Calculated properties

Ca5Mg (space group P4/mmm) / DFT (LDA) (remark: doubtful: it relaxed to a cell whose proportions differ from the given one's by over 8%) / mean density of states in a window of roughly ±0.4 eV centred on EF: 1.079 states/eV per atom
CoNi2Ru2 (space group C2/m) / DFT-PBEsol / mean density of states in a window of roughly ±0.4 eV centred on EF: 1.322 states/eV per atom / spin polarisation in the vicinity of the Fermi level: -31.85 % / highest zone-center phonon frequency of the computed cell: 276.8 cm⁻¹ / highest spin magnetic moment among all atomic sites: 1.760 μ_B / ΔE_mix vs. R-3m Ru2Co3 and R-3m Ru2Ni3: 5.043 meV/atom
V3W2 (space group Fmmm) / DFT-HSE06 / mean density of states in a window of roughly ±0.4 eV centred on EF: 0.829 states/eV per atom
Co3Cr2Ta6V (space group Immm) / DFT-r2SCAN (remark: doubtful) / mean density of states in a window of roughly ±0.4 eV centred on EF: 0.649 states/eV per atom / spin polarisation in the vicinity of the Fermi level: 46.39 % / highest zone-center phonon frequency of the computed cell: 282.8 cm⁻¹ / highest spin magnetic moment among all atomic sites: 1.365 μ_B / ΔE_mix vs. Fm-3m Ta2CrCo and Fm-3m Ta2VCo: 3.834 meV/atom
pyrochlore Lu2O7V2 (space group Fd-3m), +2.4% [110] uniaxial strain / DFT-r2SCAN / mean density of states in a window of roughly ±0.4 eV centred on EF: 0.208 states/eV per atom / spin polarisation in the vicinity of the Fermi level: 99.97 % / highest spin magnetic moment among all atomic sites: 0.888 μ_B / elastic strain energy: 4.439 meV/atom / uniaxial stress (tension positive): 5.309 GPa [lab value: unstrained Lu2O7V2 (Fd-3m): ordered moment = 0.95 μB (powder, for V, 5 K, SQUID saturation moment per V)]
Nb3Rh (space group Pm-3n) / DFT-PBEsol / mean density of states in a window of roughly ±0.4 eV centred on EF: 0.911 states/eV per atom / Voigt–Reuss–Hill shear modulus: 92.76 GPa / isotropic Young's modulus in the Voigt–Reuss–Hill (VRH) scheme: 244.0 GPa / C11: 412.4 GPa / C12: 123.9 GPa / C44: 68.49 GPa
Al3CCo8 (space group P422) / DFT-PBEsol / mean density of states in a window of roughly ±0.4 eV centred on EF: 1.101 states/eV per atom / spin polarisation in the vicinity of the Fermi level: -54.84 % / Voigt–Reuss–Hill shear modulus: 36.24 GPa / isotropic Young's modulus in the Voigt–Reuss–Hill (VRH) scheme: 101.0 GPa / C11: 255.0 GPa / C12: 198.9 GPa
AgAuCo4Hf2 (space group I4/mmm) / rSCAN / mean density of states in a window of roughly ±0.4 eV centred on EF: 0.432 states/eV per atom / spin polarisation in the vicinity of the Fermi level: -64.84 % / highest spin magnetic moment among all atomic sites: 0.781 μ_B